Calculated properties

Crystal; Symmetry; Case; Functional; Remark; Result; experiment
rock-salt terbium arsenide; -; -; PBEsol; -; magnetic moment per atom 2.99 μB per atom; -
RuRh2CoAl4; P4mm; -2.25% biaxial strain in the (001) plane; PBE; -; average volume per atom 12.7 Å³/atom; -
ordered Ca0.5Sr0.5SnO3; Fm-3m; -; MACE-MPA-0 (machine-learned potential); -; bulk modulus B0 146 GPa; -
TaWO4; Cmmm; -; PBE; -; heat of formation -2.19 eV/atom; -
δ-TaN; Fm-3m; -; PET-MAD-S 1.6 (machine-learned potential); -; average volume per atom 10.6 Å³/atom; TaN (P6/mmm): volume = 11.31 Å³/atom (diffraction)
cubic perovskite cesium lead trichloride; -; -; PBEsol; -; electron effective mass 0.25 m_e; -
Ni2Sb2S3Se3; R3; -; LDA; doubtful: it includes the strain energy of another functional's geometry; heat of formation -0.24 eV/atom; -
bcc iron; Im-3m; -; PBEsol; -; "lattice parameter along the a axis 2.788 Å; mass density 8.558 g cm⁻³; average nearest-neighbor distance ⟨dNN⟩ 2.415 Å"; a = 2.86 Å (α, bcc, 293 K), density = 7.9 g/cm³ (α bcc)
ordered Ga0.8In0.2P0.6As0.4; Cm; -; GFN1-xTB (tight binding); -; "Hill shear modulus 34.26 GPa; modulus of elasticity (Hill average) 87.74 GPa; ν_VRH 0.281; hardness (Vickers, empirical estimate) 5.173 GPa; longitudinal sound speed in the polycrystalline material 4.981 km/s; polycrystalline shear wave velocity 2.751 km/s"; -
Pb2ZrSnO6; Cm; -; PBE; -; θD from elastic constants 359.9 K; -
ordered In0.5Ga0.5S; P-3m1; -; PBE+D3(BJ); -; heat of formation -0.62 eV/atom; -
Ti-Ta-Co compound TiTa3Co8; P-4m2; -; PBEsol; -; "DOS near EF (about ±0.4 eV) 1.398 states/eV per atom; spin polarization around the Fermi energy -10.46 %; maximum local spin moment 0.322 Bohr magnetons"; -
Mn-Au-Zn compound Mn3AuZn2; Cmmm; uniaxially strained by +0.8% along [001]; PBEsol; -; "lattice parameter along the a axis 3.826 Å; cell parameter along the b axis 11.54 Å; c lattice constant 3.759 Å; mass density 9.854 g cm⁻³; average nearest-neighbor distance ⟨dNN⟩ 2.657 Å; shortest center-to-vertex distance in the Au coordination polyhedron 2.682 Å"; -
Cr2Zr4C3N3; P4mm; ferromagnetic; PBE; -; magnetic moment per atom 0.40 μB per atom; -
BaPbNb2O6; P4mm; +2% biaxial strain in the (001) plane, other dimensions held; CHGNet 0.3.0 (machine-learned potential); -; "energy difference ΔE with respect to the unstrained lattice 9.631 meV per atom; mean biaxial stress (tension positive) 5.340 GPa"; -
ordered HgSe0.5Te0.5; R3m; with the lattice vectors of Cd2SeTe; AM05; -; lowest optical phonon frequency at Γ (imaginary shown as negative) 21.86 1/cm; -
Zn3Cd3S5Se; P3m1; -; Stillinger-Weber (force field); -; bulk modulus B0 75 GPa; -
elemental silver (Ag); Fm-3m; -; GFN1-xTB (tight binding); -; average volume per atom 18.9 Å³/atom; volume = 17.06 Å³/atom (diffraction)
fcc nickel; -; -; PET-OMat-S (machine-learned potential); -; bulk modulus B0 207 GPa; bulk modulus = 186 GPa (300 K)
Mg-La-Pd compound Mg6LaPd; Amm2; pressurized to 1.5 GPa; PW91; doubtful; total density of states (TDOS) at EF 0.669 states/eV per atom; -
tellurium dioxide (TeO2); P4_32_12; -; SevenNet-l3i5 (machine-learned potential); -; heat of formation -1.02 eV/atom; formation enthalpy = -322.4 kJ/mol, or -1.114 eV/atom (298 K)
BaSi6N8; Imm2; strained +1.8% in shear between [001] and [010]; HSE06@PBE; -; computed band gap 4.58 eV; -
HfZr2C3; I4/mmm; on the lattice of HfTa2C3; PBEsol; -; DOS near EF (about ±0.2 eV) 0.136 states/eV per atom; -
titanium(III) oxychloride (TiOCl); -; freestanding sheet, ε_biax = -2.4% in plane; PBEsol; -; computed band gap 0.00 eV; -
indium bismuthide (InBi); Pmmn; -; PBEsol; without LO-TO splitting; top zone-centre optical mode 117 1/cm; -
InF3; Pm-3m; -2.4% biaxial strain in the (001) plane; WC; -; computed minimum direct energy gap 4.535 eV; unstrained InF3 (R-3c): band gap = 8.2 eV
molybdenum rhenium sulfide (MoReS4); -; freestanding sheet; PBE; -; "lattice parameter along the a axis 3.143 Å; cell parameter along the b axis 5.562 Å; average nearest-neighbor distance ⟨dNN⟩ 2.397 Å; thickness between the outermost atoms 3.266 Å"; -
rock-salt LiCl; Fm-3m; at 4.5 GPa; revPBE+D3(BJ); -; mh* (harmonic average over directions) 1.175 m_e; -
Ge2Sb2S5; Cm; -; r²SCAN; -; "lattice parameter along the a axis 12.28 Å; cell parameter along the b axis 5.477 Å; c lattice constant 8.611 Å; mass density 4.223 g cm⁻³; average nearest-neighbor distance ⟨dNN⟩ 2.484 Å; conventional-cell β 131.8 deg"; -
CoCu2Pd3In6; P2/m; -; PBE; -; heat of formation -0.24 eV/atom; -
rutile germanium oxide; P4_2/mnm; -; PBEsol; -; static dielectric constant ε0 13.9; static permittivity = 14.5 (single crystal, in the basal plane, infrared reflectance)
niobium diselenide (NbSe2); -; freestanding sheet, ε_biax = +2.4% in plane; WC; -; DOS near EF (about ±0.2 eV) 0.915 states/eV per atom; -